1. Ni₃Te₂ (nickel telluride) (space group P2₁/m): SevenNet-l3i5 (machine-learned potential) V/N 17.5 Å3/atom [observed: volume = 17.41 Å³/atom (diffraction)]
2. BST 50/50 (space group Pmm2), iron substituting for titanium (site 1 of 2), 1 in 8: PBEsol (remark: doubtful: the cell isn't fully relaxed) substitution energy E_sub 6.46 eV